First-principles data

Crystal  Symmetry  Case  Theory  Result  experiment
LiCa2Mg12Ni4AlO20  C2/m  -  r2SCAN+U+rVV10  lowest hole effective mass in any crystal direction 1.85 m₀; largest principal effective mass of holes 8.64 m₀; energy separation between the VBM and the opposite-spin valence band edge 0.00 eV; separation ΔE between the top valence band and the next lower band at the hole band edge 0.19 eV  -
Pd6Hg2B(110)  Fm-3m  -  r2SCAN meta-GGA  E_surf 1.3 J m⁻²  -
Al7As3S6  F222  -  r2SCAN+rVV10  net spin moment 0.0 μB per atom  -
NaLi4CuSb2  Cc  -  r2SCAN meta-GGA  net spin moment 0.0 μB per atom  -
ScCo2  P63/mmc  no spin  r2SCAN meta-GGA  bulk modulus B0 176 GPa  -
CaCu3Al2  P6/mmm  -  r2SCAN meta-GGA  modulus of elasticity in shear 54 GPa; Young's modulus (Y) 136 GPa  -
Rb6PtTe2  Immm  -  r2SCAN+rVV10  bulk modulus B0 14 GPa  -
HgAlSiO4(OH)  Pnma  -  r2SCAN meta-GGA  ΔHf -2.2 eV/atom  -
pentatungsten trisilicide  P4/nmm  -  r2SCAN meta-GGA  bulk modulus B0 274 GPa  -
Heusler Co2FeGe  -  -  r2SCAN meta-GGA  largest local moment 3.12 μB; saturation magnetisation μ_0M_s 1.51 T; modulus of the electron spin polarization P(EF) 100 %  saturation moment per atom = 1.498 μB (polycrystal, saturation magnetization)
HgGaS2Cl  I-42d  -  HSE06 hybrid DFT  calculated band gap 2.5 eV  -
Sr2Pd2Pt(011)  Immm  -  r2SCAN meta-GGA  vacuum work function 2.7 eV  -